With DFT-PBEsol, we obtain for Rb₂SnCl₆ in P-3m1 an atomic volume of 29.0 A^3/atom. Measurements on Rb2SnCl6 (Fm-3m) find a volume of 28.94 Å³/atom (diffraction). With HISS, we obtain for Cu3Ag in I4/mmm (on the lattice of Pd3Ag) a calculated E_g of 0.00 eV.